compound & symmetry & case & measured & functional & calculated bandgap [eV] \\
\hline
BiSbTe3 & P2/m & freestanding sheet, 1-layer & - & PBE+D3(BJ) & 0.8 \\
SnGe2SeTe2 & P3m1 & (11-20) surface, 4.2 Å film & - & HSE06@PBE & 0.9 \\
SrLa(11-20) surface & P-6m2 & 7.7-Å-thick slab & - & PBE & 0.0 \\
LaAlGe & I41md & - & band gap 0 eV (a metal, no gap) & r2SCAN & 0.0 \\